formula & symmetry & measured & functional & result \\
\hline
Cu10Zn2Sb4S13 & I-42m & - & r²SCAN shifted to the HSE06 gap & n(0) 3.03; electronic dielectric constant 9.18; n(589 nm) 3.56; Δn(λ → ∞) 0.073; optical anisotropy Δn (589 nm) 0.173; lowest photon energy with direct absorption coefficient α_dir ≥ 1 μm⁻¹ 1.70 eV \\
AgAuZn & P63/mmc & - & DFT-r2SCAN & total DOS at the Fermi energy calculated with SOC 0.27 per eV per atom \\
Hf4FeCuP2 & Pm & - & DFT-r2SCAN & C44 133 GPa; C55 88.8 GPa; C66 109 GPa; C15 -9.7 GPa; C25 10.9 GPa; C35 -9.6 GPa \\
FeSn3 & I41/acd & - & DFT-r2SCAN & d ln μ/d ln V of the magnetic moment μ 1.04; bulk modulus (K) 59.8 GPa \\
ErVO4 & I4_1/a & - & DFT-r2SCAN & in-plane electron effective mass m*ab 2.2 m₀; electron effective mass along c 9.3 m₀ \\
LiTl2VBr6 & P-1 & - & r²SCAN+U+rVV10 shifted to the HSE06 gap & n(0) 2.07; electronic dielectric constant 4.30; n(589 nm) 2.16; Δn(λ → ∞) 0.073; optical anisotropy Δn (589 nm) 0.094; lowest photon energy with direct absorption coefficient α_dir ≥ 1 μm⁻¹ 2.80 eV \\
C4H8Br4STe & P-1 & volume = 16.05 Å³/atom (100 K, diffraction) & r²SCAN+rVV10 & volume 16.0 Å³ per atom \\
Ti2PdPtZn4 & P-4m2 & - & DFT-r2SCAN & volume 14.5 Å³ per atom \\
Tb8Rh5C12 & C2/m & - & DFT-r2SCAN & volume 14.7 Å³ per atom \\
La4IrAu & P2_1/m & - & DFT-r2SCAN & worst-axis resistivity scaling figure of merit ρ0 × λ 23.5 ×10⁻¹⁶ Ω m² \\
orthorhombic Cs2CdI4 & Pnma & - & r²SCAN+rVV10 & formation energy relative to the convex hull 8 meV atom⁻¹; cohesive energy 2.59 eV atom⁻¹; volumetric mass density 4.38 g cm⁻³; DFT+SOC formation energy -1.330 eV atom⁻¹ \\
KSi2O4(OH) & C2/m & - & DFT-HSE06 & theoretical band gap Eg 6.63 eV \\